Computed values

CsO3Br in #160 by LAK → volume 19.8 Å³/atom
Be2C in Fm-3m, -1.6% biaxial strain in the (001) plane by PET-OMAD-S (machine-learned potential) → volume 6.5 Å³/atom [measured: unstrained Be2C (Fm-3m): volume 6.77 Å³/atom (diffraction)]
ordered BaTe0.5Se0.5 in #123 by PBEsol → volume 38.7 Å³/atom
cubic ZnS, under biaxial strain of +0.8% in the (001) plane by LDA → volume 18.8 Å³/atom [measured: unstrained ZnS (F-43m): volume 19.84 Å³/atom (diffraction)]